First-principles data

Task: estimate the OFR2 result for Sr₂Pt₄AgSb₃ [P4̄m2] (-1.5% uniaxial deformation along [001]).
Answer: calculated band gap 0.00 eV

Measurements on unstrained LaNbO4 (monoclinic fergusonite, C2/c) find a band gap of 4.35 eV (powder, UV-vis diffuse reflectance).
Task: estimate the HSE06 result for fergusonite LaNbO4 [C2/c] (+1.5% shear strain between [100] and [010]).
Answer: calculated band gap 5.47 eV

Q: What does r2SCAN give for Ti₆Nb₃FeCo₂ [Cmmm]?
A: The calculated band gap is 0.00 eV.

In experiments on Cu3SbSe4 (I-42m), the band gap is 0.31 eV (298 K).
Task: estimate the HSE06 result for Cu3SbSe4 [Amm2].
Answer: calculated band gap 0.00 eV

Q: What does LDA give for molybdenum oxide dibromide [C2/m] (+3.6% (100) biaxial strain, out-of-plane dimension fixed)?
A: The calculated band gap is 0.00 eV.

When unstrained NbCo2 (MgCu2 type, Fd-3m) is measured, the band gap is 0 eV (a metal, no gap).
Q: What does r2SCAN give for C15 NbCo2 [Fd-3m] (-2.4% uniaxial strain along [111])?
A: The calculated band gap is 0.00 eV.

Q: What does PBEsol give for HfWTi₃C₅ [R3m] (at 6 GPa)?
A: The calculated band gap is 0.00 eV.

Task: estimate the HSE06+D3(BJ) result for C₂₆H₁₇F₂NO₄ [P1̄].
Answer: calculated band gap 3.78 eV

Q: What does WC give for SrSbO3 [C2/m]?
A: The calculated band gap is 0.89 eV.

Task: estimate the HSE06 result for CaIn₂Te₄ [I422] (-4.5% (001) biaxial strain, out-of-plane dimension fixed).
Answer: calculated band gap 1.25 eV

Q: What does HSE06 give for LiCoC₂O₆ [R3̄]?
A: The calculated band gap is 4.31 eV.

Task: estimate the HSE12 result for LaCoNiGa₅ [C2/c].
Answer: calculated band gap 0.00 eV